Relaxed structures from a DFT study of Mo on Ga's site in GaAs (F-43m)

They can include metastable forms and reference structures, such as a clean host or a free molecule. Learned potentials proposed many of the starting structures, and made any amorphous part.

A periodic cell (As27Ga26Mo, charge +3), relaxed in DD-RSH-CAM:
54
Lattice="-8.502 0 8.502 0 8.502 8.502 -8.502 8.502 0" pbc="T T T"
Ga -5.62 5.634 0.047
Ga -2.843 2.86 0.061
Ga -5.668 2.854 2.848
Ga -2.839 5.688 2.849
Ga -2.871 0.05 2.869
Ga -0.048 2.863 2.869
Ga -8.47 5.649 2.859
Ga -5.657 8.498 2.855
As -4.248 4.252 4.253
As -7.092 7.088 4.257
As -9.915 9.905 4.269
Ga -5.634 0.05 5.634
Ga -8.454 2.866 5.629
Ga -0.037 5.645 5.639
Ga -2.832 2.845 5.654
Ga -11.333 5.677 5.68
Ga -5.664 5.684 5.654
Ga -8.505 8.51 5.685
Ga -5.682 11.349 5.691
As -7.093 4.269 7.081
As -9.922 7.074 7.086
As -4.261 7.092 7.08
As -12.733 9.915 7.083
As -7.088 9.905 7.09
As -9.914 12.734 7.088
Ga -5.654 2.86 8.445
Ga -2.878 5.635 8.45
Ga -8.502 5.694 8.504
Ga -11.328 8.513 8.499
Ga -5.677 8.515 8.505
Ga -8.502 11.336 8.501
Mo -8.487 16.912 8.514
As -9.911 4.274 9.929
As -12.742 7.09 9.926
As -7.08 7.076 9.918
As -15.637 9.935 9.852
As -9.916 9.907 9.912
As -4.272 9.917 9.924
As -12.768 12.738 9.916
As -7.089 12.735 9.916
As -9.968 15.569 9.912
Ga -5.674 5.675 11.325
Ga -8.497 8.513 11.316
Ga -11.326 11.349 11.309
As -9.908 7.093 12.747
As -7.087 9.908 12.734
As -12.751 9.96 12.753
As -15.573 12.744 12.752
As -9.938 12.742 12.754
As -12.754 15.568 12.754
Ga -11.352 8.495 14.141
As -12.735 12.729 15.589
As -15.544 15.563 15.592
As -9.85 9.911 15.681

A periodic cell (As27Ga26Mo, charge -3), relaxed in DD-RSH-CAM:
54
Lattice="-8.502 0 8.502 0 8.502 8.502 -8.502 8.502 0" pbc="T T T"
As -7.063 7.078 4.231
As -9.914 9.923 4.233
As -4.235 4.247 4.251
Ga -2.844 8.43 5.636
Ga -8.483 8.504 5.642
Ga -5.665 5.66 5.683
Ga -11.315 11.327 5.678
As -7.061 4.217 7.094
As -4.227 7.047 7.108
As -9.908 7.087 7.08
As -12.762 9.922 7.076
As -7.066 9.928 7.079
As -9.91 12.774 7.078
Ga -8.492 5.646 8.495
Ga -11.346 8.505 8.502
Ga -5.639 8.504 8.495
Ga -8.482 11.369 8.504
Ga -14.182 11.275 8.581
Ga -11.24 14.217 8.585
As -9.718 15.725 9.766
As -9.893 4.218 9.926
As -12.76 7.081 9.922
As -7.07 7.08 9.916
As -15.621 9.781 9.881
As -9.908 9.928 9.919
As -4.215 9.909 9.926
As -12.741 12.764 9.903
As -7.055 12.777 9.933
Ga -11.309 5.661 11.319
Ga -14.159 8.549 11.335
Ga -8.492 8.504 11.346
Ga -16.915 11.279 11.317
Ga -5.655 11.314 11.328
Ga -8.541 14.228 11.274
Ga -11.242 16.923 11.269
Ga -11.336 11.352 11.356
Ga -14.137 14.163 11.351
As -9.909 12.798 12.728
As -12.747 15.646 12.745
As -9.88 7.046 12.755
As -12.731 9.911 12.756
As -7.059 9.91 12.766
As -15.58 12.764 12.75
Ga -8.506 11.358 14.124
Ga -11.346 14.174 14.146
Ga -14.13 11.351 14.154
Ga -16.907 14.214 14.244
Ga -14.228 16.923 14.247
As -10.102 10.036 15.374
As -12.762 12.799 15.588
As -15.739 15.728 15.768
Mo -8.65 8.78 16.849
Ga -14.223 14.233 16.946
Ga -11.358 11.355 16.977

A periodic cell (As27Ga26Mo, charge -1, net moment 2 μB), relaxed in DD-RSH-CAM with forces of up to 0.14 eV/Å left:
54
Lattice="-8.502 0 8.502 0 8.502 8.502 -8.502 8.502 0" pbc="T T T"
Ga -8.485 11.319 2.845
Ga -5.626 8.491 2.876
As -9.925 9.908 4.241
As -4.249 4.245 4.253
As -7.08 7.074 4.255
Ga -2.87 8.485 5.633
Ga -5.678 5.652 5.683
Ga -8.498 8.503 5.662
Ga -11.333 11.322 5.669
As -7.089 4.22 7.094
As -9.918 7.083 7.085
As -4.249 7.07 7.09
As -12.763 9.911 7.077
As -7.081 9.923 7.088
As -9.923 12.757 7.081
Mo -8.511 0.19 8.489
Ga -8.502 5.654 8.502
Ga -11.344 8.503 8.503
Ga -5.658 8.501 8.504
Ga -14.168 11.308 8.528
Ga -2.848 11.319 8.477
Ga -8.499 11.351 8.504
Ga -11.3 14.192 8.526
As -9.813 15.634 9.826
As -9.914 4.22 9.911
As -12.753 7.074 9.919
As -7.084 7.082 9.92
As -9.918 9.923 9.92
As -4.238 9.909 9.931
As -12.751 12.763 9.908
As -7.076 12.759 9.929
As -15.522 9.884 10.004
Ga -11.325 5.652 11.322
Ga -8.503 8.502 11.343
Ga -11.337 11.348 11.339
Ga -5.668 11.32 11.337
Ga -14.16 14.172 11.345
Ga -8.515 14.193 11.311
Ga -11.287 16.947 11.291
As -9.913 12.772 12.746
As -9.919 7.072 12.751
As -12.747 9.933 12.758
As -7.075 9.907 12.765
As -15.594 12.767 12.758
As -12.754 15.623 12.753
Ga -8.52 11.328 14.15
Ga -14.165 11.347 14.17
Ga -16.989 14.191 14.199
Ga -11.345 14.174 14.16
Ga -14.216 16.949 14.219
As -10.003 9.922 15.488
As -12.756 12.77 15.595
As -15.684 15.629 15.686
Ga -14.2 14.191 16.985

A periodic cell (As27Ga26Mo, charge -2, net moment 3 μB), relaxed in DD-RSH-CAM:
54
Lattice="-8.502 0 8.502 0 8.502 8.502 -8.502 8.502 0" pbc="T T T"
As -4.243 4.255 4.243
As -7.084 7.08 4.221
As -9.912 9.917 4.21
Ga -8.493 8.51 5.64
Ga -11.344 11.298 5.648
Ga -5.664 5.686 5.665
Ga -8.476 14.166 5.696
As -7.076 4.254 7.076
As -9.915 7.097 7.072
As -4.218 7.082 7.084
As -12.784 9.915 7.076
As -7.069 9.922 7.072
As -9.929 12.729 7.059
Mo -8.488 0.174 8.499
Ga -8.494 5.674 8.493
Ga -11.35 8.51 8.493
Ga -5.637 8.51 8.495
Ga -8.493 11.344 8.495
Ga -14.152 11.359 8.526
Ga -11.285 14.168 8.517
Ga -5.705 14.168 8.464
As -9.779 15.578 9.784
As -9.913 4.255 9.91
As -12.773 7.082 9.901
As -7.073 7.098 9.915
As -9.917 9.922 9.917
As -4.205 9.915 9.915
As -7.059 12.733 9.929
As -12.738 12.788 9.919
As -15.513 9.999 9.991
Ga -11.24 16.916 11.246
Ga -11.328 5.686 11.318
Ga -14.164 8.528 11.328
Ga -8.494 8.51 11.348
Ga -11.34 11.35 11.341
Ga -5.646 11.3 11.339
Ga -16.97 11.365 11.345
Ga -14.14 14.194 11.349
Ga -8.519 14.167 11.289
As -12.744 9.918 12.746
As -9.921 12.787 12.74
As -12.745 15.666 12.745
As -9.907 7.08 12.764
As -7.074 9.916 12.779
As -15.568 12.79 12.752
Ga -14.149 11.35 14.15
Ga -8.523 11.36 14.147
Ga -11.351 14.192 14.14
Ga -11.325 8.531 14.161
Ga -14.249 16.916 14.245
As -9.972 9.992 15.505
As -12.749 12.785 15.571
As -15.715 15.577 15.702
Ga -11.337 11.355 16.962

A periodic cell (As27Ga26Mo, charge -2, net moment 1 μB), relaxed in DD-RSH-CAM:
54
Lattice="-8.502 0 8.502 0 8.502 8.502 -8.502 8.502 0" pbc="T T T"
As -4.244 4.254 4.242
As -7.074 7.081 4.231
As -9.92 9.924 4.228
Ga -8.492 8.509 5.639
Ga -5.665 5.674 5.669
Ga -11.331 11.328 5.66
As -7.076 4.244 7.081
As -9.914 7.1 7.075
As -4.226 7.077 7.082
As -12.764 9.924 7.069
As -7.072 9.92 7.074
As -9.916 12.758 7.072
Mo -8.518 0.158 8.472
Ga -8.495 5.671 8.493
Ga -11.351 8.509 8.495
Ga -5.639 8.508 8.492
Ga -14.165 11.326 8.536
Ga -8.494 11.347 8.494
Ga -11.28 14.198 8.537
As -9.791 15.655 9.819
As -9.907 4.244 9.912
As -12.76 7.081 9.913
As -7.075 7.098 9.912
As -15.553 9.883 9.945
As -9.916 9.92 9.914
As -4.223 9.919 9.919
As -12.742 12.774 9.907
As -7.071 12.756 9.917
Ga -11.322 5.674 11.32
Ga -14.146 8.518 11.346
Ga -8.497 8.508 11.346
Ga -16.957 11.329 11.33
Ga -5.658 11.323 11.326
Ga -11.335 11.351 11.335
Ga -14.148 14.185 11.34
Ga -8.526 14.189 11.297
Ga -11.272 16.947 11.279
As -12.741 9.937 12.748
As -15.578 12.774 12.748
As -9.917 12.777 12.741
As -12.745 15.638 12.745
As -9.907 7.077 12.758
As -7.068 9.921 12.76
Ga -11.343 8.51 14.143
Ga -8.524 11.344 14.147
Ga -11.343 14.184 14.149
Ga -14.153 11.352 14.156
Ga -16.955 14.196 14.205
Ga -14.215 16.947 14.215
As -9.97 9.936 15.51
As -12.749 12.777 15.578
As -15.679 15.656 15.693
Ga -11.337 11.341 16.962
Ga -14.199 14.193 16.961

A periodic cell (As27Ga26Mo, net moment 1 μB), relaxed in DD-RSH-CAM:
54
Lattice="-8.502 0 8.502 0 8.502 8.502 -8.502 8.502 0" pbc="T T T"
Ga -2.842 0.02 2.835
Ga -5.671 2.843 2.833
Ga -0.019 2.848 2.834
Ga -8.49 5.667 2.839
As -4.253 4.26 4.249
As -7.082 7.1 4.246
As -9.921 9.926 4.253
Ga -5.666 0.019 5.662
Ga -8.494 2.846 5.664
Ga -2.838 2.842 5.665
Ga -11.333 5.677 5.666
Ga -5.67 5.679 5.662
Ga -0.022 5.667 5.656
Ga -8.502 8.509 5.665
Ga -5.674 11.346 5.672
As -7.084 4.266 7.081
As -9.918 7.095 7.083
As -4.256 7.097 7.077
As -12.755 9.931 7.084
As -7.087 9.926 7.085
As -9.926 12.758 7.086
Ga -11.323 2.83 8.498
Ga -5.686 2.833 8.5
Ga -14.148 5.657 8.5
Ga -8.505 5.675 8.499
Ga -2.857 5.664 8.496
Ga -11.34 8.509 8.497
Ga -5.669 8.509 8.501
Ga -8.504 11.343 8.499
Mo -8.496 16.946 8.501
As -9.927 4.266 9.917
As -12.754 7.098 9.92
As -7.09 7.095 9.916
As -15.622 9.911 9.908
As -9.921 9.926 9.914
As -4.255 9.932 9.916
As -12.772 12.75 9.914
As -7.083 12.758 9.913
As -9.938 15.581 9.919
Ga -11.341 5.68 11.335
Ga -5.676 5.677 11.331
Ga -14.166 8.525 11.337
Ga -8.507 8.509 11.334
Ga -11.336 11.347 11.324
As -7.089 9.927 12.748
As -15.592 12.757 12.749
As -9.928 7.101 12.752
As -12.754 9.949 12.75
As -9.921 12.756 12.751
As -12.756 15.597 12.75
Ga -11.344 8.526 14.166
As -9.888 9.907 15.598
As -12.736 12.746 15.584
As -15.571 15.572 15.58

A periodic cell (As27Ga26Mo, net moment 3 μB), relaxed in DD-RSH-CAM:
54
Lattice="-8.502 0 8.502 0 8.502 8.502 -8.502 8.502 0" pbc="T T T"
Ga -2.84 0.023 2.834
Ga -5.67 2.843 2.83
Ga -8.496 5.677 2.843
Ga -8.495 11.327 2.832
Ga -5.627 8.494 2.874
As -4.254 4.264 4.248
As -7.081 7.091 4.258
As -9.922 9.929 4.254
Ga -2.878 8.498 5.624
Ga -5.668 0.024 5.663
Ga -2.837 2.85 5.665
Ga -11.334 5.669 5.668
Ga -5.683 5.661 5.678
Ga -8.503 8.51 5.667
As -7.1 4.233 7.091
As -9.921 7.093 7.084
As -4.263 7.091 7.078
As -12.75 9.931 7.082
As -7.088 9.932 7.084
As -9.923 12.769 7.083
Mo -8.513 0.058 8.493
Ga -14.16 5.678 8.508
Ga -8.505 5.671 8.499
Ga -2.842 5.685 8.493
Ga -11.339 8.51 8.501
Ga -5.672 8.51 8.497
Ga -14.179 11.323 8.507
Ga -8.504 11.352 8.5
As -9.911 4.232 9.905
As -12.742 7.088 9.925
As -7.088 7.093 9.914
As -9.921 9.932 9.915
As -4.254 9.929 9.913
As -12.759 12.758 9.91
As -7.083 12.767 9.919
As -9.913 15.591 9.929
As -15.527 9.877 9.985
Ga -11.323 5.66 11.324
Ga -5.676 5.671 11.329
Ga -8.507 8.51 11.33
Ga -11.338 11.346 11.334
As -9.925 7.093 12.743
As -7.09 9.928 12.748
As -9.917 12.762 12.748
As -12.755 9.938 12.75
As -15.594 12.759 12.751
As -12.756 15.592 12.751
Ga -8.51 5.684 14.163
Ga -14.17 11.346 14.168
Ga -8.521 11.334 14.158
As -9.998 9.911 15.499
As -12.754 12.762 15.59
As -15.579 15.592 15.592
Ga -11.34 11.33 16.984

A periodic cell (As27Ga26Mo, charge +1, net moment 2 μB), relaxed in HSE06 with forces of up to 0.10 eV/Å left:
54
Lattice="-8.502 0 8.502 0 8.502 8.502 -8.502 8.502 0" pbc="T T T"
Ga -2.836 2.843 0.035
Ga -5.636 5.644 0.028
Ga -5.675 2.843 2.832
Ga -0.034 2.847 2.835
Ga -2.845 5.672 2.845
Ga -2.854 0.053 2.85
Ga -8.482 5.644 2.867
As -4.25 4.242 4.252
As -7.082 7.095 4.252
As -9.913 9.922 4.266
Ga -5.651 0.053 5.649
Ga -0.029 5.647 5.635
Ga -8.475 2.842 5.67
Ga -11.334 5.675 5.672
Ga -5.66 5.671 5.654
Ga -8.502 8.496 5.675
Ga -11.331 11.342 5.671
Ga -5.676 11.334 5.675
As -7.08 4.273 7.077
As -9.918 7.081 7.086
As -4.259 7.094 7.077
As -12.736 9.922 7.09
As -7.084 9.915 7.084
As -9.91 12.751 7.093
Ga -5.665 2.848 8.463
Ga -2.869 5.645 8.469
Ga -8.502 5.671 8.502
Ga -11.328 8.496 8.503
Ga -5.676 8.496 8.502
Ga -8.502 11.322 8.502
Mo -8.492 16.901 8.513
As -9.926 4.273 9.926
As -12.749 7.095 9.925
As -7.086 7.081 9.919
As -15.611 9.922 9.891
As -9.92 9.915 9.921
As -4.27 9.924 9.915
As -12.768 12.739 9.923
As -7.095 12.753 9.912
As -9.964 15.553 9.954
Ga -5.672 5.675 11.332
Ga -14.159 8.508 11.347
Ga -8.503 8.496 11.329
Ga -11.33 11.333 11.329
As -9.925 7.096 12.75
As -7.092 9.924 12.739
As -15.584 12.74 12.74
As -12.751 9.944 12.756
As -9.926 12.738 12.77
As -12.753 15.598 12.753
Ga -11.344 8.507 14.164
As -15.548 15.553 15.549
As -9.887 9.908 15.627
As -12.736 12.737 15.584

A periodic cell (As27Ga26Mo, charge +1, net moment 2 μB), relaxed in DD-RSH-CAM:
54
Lattice="-8.502 0 8.502 0 8.502 8.502 -8.502 8.502 0" pbc="T T T"
Ga -2.832 2.84 0.035
Ga -5.634 5.644 0.026
Ga -5.677 2.845 2.83
Ga -0.034 2.845 2.832
Ga -2.846 5.673 2.846
Ga -2.854 0.056 2.85
Ga -8.484 5.644 2.869
As -4.25 4.241 4.252
As -7.082 7.096 4.251
As -9.912 9.922 4.266
Ga -5.651 0.055 5.649
Ga -0.028 5.647 5.634
Ga -8.476 2.84 5.674
Ga -11.333 5.676 5.673
Ga -5.66 5.672 5.653
Ga -8.502 8.494 5.675
Ga -11.329 11.344 5.672
Ga -5.677 11.334 5.677
As -7.08 4.274 7.076
As -9.917 7.082 7.087
As -4.259 7.095 7.077
As -12.735 9.922 7.091
As -7.085 9.914 7.085
As -9.909 12.753 7.095
Ga -5.668 2.846 8.463
Ga -2.871 5.645 8.47
Ga -8.502 5.671 8.502
Ga -11.328 8.494 8.503
Ga -5.677 8.494 8.501
Ga -8.502 11.323 8.502
Mo -8.492 16.897 8.514
As -9.926 4.275 9.926
As -12.75 7.096 9.925
As -7.087 7.082 9.918
As -15.617 9.917 9.885
As -9.918 9.914 9.919
As -4.272 9.925 9.915
As -12.771 12.738 9.924
As -7.097 12.756 9.911
As -9.963 15.555 9.953
Ga -5.674 5.676 11.331
Ga -14.161 8.512 11.345
Ga -8.503 8.495 11.329
Ga -11.329 11.333 11.328
As -7.093 9.924 12.738
As -15.583 12.738 12.737
As -9.926 7.097 12.75
As -12.751 9.946 12.757
As -9.927 12.735 12.773
As -12.753 15.597 12.753
Ga -11.341 8.511 14.167
As -15.549 15.555 15.549
As -9.88 9.903 15.634
As -12.733 12.735 15.583
